Simulation summary

## cubic MgZn₃Se₄ in P4̄3m, No. 215
LDA results
second-order elastic constant C44: 31.07 GPa
Poisson's ratio ν_H in the Hill approximation: 0.343
longitudinal sound speed in the polycrystalline material: 4.435 km/s
speed of sound (shear waves, polycrystal): 2.171 km/s
Θ_D (elastic): 254.8 K

## tetragonal VAgAl₂ in P4/mmm, No. 123
PET-OMAD-S (machine-learned potential) results
ΔE_f: -0.17 eV per atom

## tetragonal Au₈Sn in I4/mmm, No. 139, at the lattice parameters of Pt₈Sn
PET-OMat-S (machine-learned potential) results
min. optical phonon freq. at Γ (imag. as negative): 73.06 cm⁻¹

## trigonal LaZrCo₂Sn₂ in P3̄m1, No. 164, at the lattice parameters of LaZrCo₂Ge₂
HSE06 results
electronic density of states near the Fermi level (within about 0.2 eV): 0.433 states/eV per atom

## TiBiS2 in P-6m2, +1.8% shear strain between [11-20] and [0001]
HSE06 results
min. optical phonon freq. at Γ (imag. as negative): 46.12 cm⁻¹

## trigonal dimagnesium silicate in P3̄m1, No. 164, ε_biax = +1% in the (0001) plane
rigid-ion Morse (force field) results
elastic strain energy: 1.342 meV/atom
average in-plane normal stress (+ tensile, − compressive): 1.950 GPa

## V5Pt3 in P-4m2
PBEsol results
volume per atom: 13.7 Å3/atom

## orthorhombic In₅Zn in Cmmm, No. 65
PBEsol results
min. optical phonon freq. at Γ (imag. as negative): 18.05 cm⁻¹

## hexagonal ZrCdCu in P6̄m2, No. 187
MACE-MPA-0 (machine-learned potential) results
remark: without LO-TO splitting
ω_max(Γ): 184 cm⁻¹

## Ti3Ir2NiAl3 in P-62m, +4.5% biaxial strain in the (0001) plane
r2SCAN results
volume per atom: 15.5 Å3/atom

## orthorhombic HfNb₃C₂N₂ in Pmmm, No. 47
PBEsol results
incompressibility: 299 GPa

## rhombohedral BaSrSe₂O₆ in R3̄, No. 148, uniaxially strained by +1.5% along [11̄00]
r2SCAN results
mean strain normal to the load axis: -0.674 %

## wurtzite cadmium monosulfide, ε_biax = +3% in the (0001) plane
r2SCAN results
volume per atom: 26.2 Å3/atom
observed: unstrained CdS (P63mc): volume 25.12 Å³/atom (diffraction)

## tetragonal CaAcGaO₄ in I4mm, No. 107
r2SCAN results
mass density: 7.096 g/cm3
average distance from each atom to its closest neighbor: 2.100 Å
cell parameter a: 3.799 Å
cell parameter along the c axis: 13.00 Å
mean distance between the calcium site and the 9 closest atoms: 2.631 Å

## orthorhombic Hf₃PbC in Cmcm, No. 63
SCAN+rVV10 results
remark: doubtful: it includes the strain energy of another functional's geometry
ΔE_f: -0.65 eV per atom

## NaLaSeS in C2/m
PBEsol+D3(BJ) results
direction-averaged hole mass m_h (harmonic mean): 0.790 mₑ
excess enthalpy over a mechanical mixture of R3̄m NaLaSe₂ and R3̄m NaLaS₂: 4.167 meV/atom

## Cd3HgZn2Te3Se3 in Cm
PBEsol results
remark: doubtful: the gap is so narrow that the bands may be inverted
direction-averaged hole mass m_h (harmonic mean): 0.087 mₑ

## rhombohedral BaIrGa₂ in R3̄m, No. 166
r2SCAN results
ρλ perpendicular to the c-axis: 9.268 10⁻¹⁶ Ω m²
bulk resistivity × MFP, c direction: 42.72 10⁻¹⁶ Ω m²

## rhombohedral Pb₃SnO₆ in R3̄, No. 148
DD-RSH-CAM results
theoretical E_g: 2.08 eV

## tetragonal FeNi₄ in I4/m, No. 87
TM results
volume per atom: 10.6 Å3/atom

## tetragonal Na₅AuO₂Te in P4/mmm, No. 123
PBEsol results
remark: without LO-TO splitting
ω_max(Γ): 609 cm⁻¹

## tetragonal Ca₄GaSn in P4/mmm, No. 123
r2SCAN results
remark: doubtful
basal-plane ρ_e-ph at 300 K: 64.97 μΩ-cm
c-axis electron-phonon resistivity at 300 K: 462.2 μΩ-cm
dimensionless electron–phonon coupling λ_el-ph: 0.288
conduction-electron mean free path at 300 K: 3.634 nm

## TiSiN2O in Cc
PBEsol results
remark: doubtful
electron band mass: 3.74 mₑ

## ZrMo4VN6 in R3
r²SCAN+SOC results
electronic density of states near the Fermi level (within about 0.4 eV): 0.578 states/eV per atom

## monoclinic Mg₂PbSnSe₄ in P2/m, No. 10
PBEsol results
mass density: 5.971 g/cm3
average distance from each atom to its closest neighbor: 2.822 Å
cell parameter a: 7.033 Å
unit-cell edge length b: 4.063 Å
cell parameter along the c axis: 7.116 Å
lattice parameter β (conventional cell): 109.2 °

## HfZrZn in P63/mmc, on the lattice of HfZrAl
PBEsol results
electronic density of states near the Fermi level (within about 0.2 eV): 1.295 states/eV per atom
ħω_p (directional average): 3.744 eV
bare in-plane plasma frequency ω_p,ab: 3.402 eV
free-carrier plasma energy in the c direction: 4.347 eV
product of resistivity and electron mean free path, averaged over directions: 11.14 10⁻¹⁶ Ω m²
ρλ perpendicular to the c-axis: 13.11 10⁻¹⁶ Ω m²

## cubic CsRbNaAlH₆ in F4̄3m, No. 216, ε_biax = +0.5% in the (001) plane
HLE16 results
direction-averaged optical dielectric constant: 2.890
static refractive index n(0) averaged over directions: 1.700
signed birefringence (n_ε − n_ω): -0.002

## orthorhombic Rh₂CuZn₃ in Cmmm, No. 65
PBEsol results
incompressibility: 177 GPa

## hexagonal Hf₄InGaC₂ in P6̄m2, No. 187
SevenNet-0 (machine-learned potential) results
volume per atom: 17.3 Å3/atom

## tetragonal FePt₃ in I4/mmm, No. 139
PBEsol results
remark: without LO-TO splitting
ω_max(Γ): 194 cm⁻¹

## TiNb2RuN4 in P-3m1
SevenNet-0 (machine-learned potential) results
G_VRH: 94.82 GPa
polycrystalline Young's modulus (Hill): 254.3 GPa
second-order elastic constant C11: 420.3 GPa
second-order elastic constant C12: 193.5 GPa
second-order elastic constant C13: 201.8 GPa
second-order elastic constant C33: 363.3 GPa

## orthorhombic Au₂ZnSiS₄ in Pmn2₁, No. 31, ε_biax = -1.2% in the (001) plane
PBEsol results
theoretical E_g (direct): 1.286 eV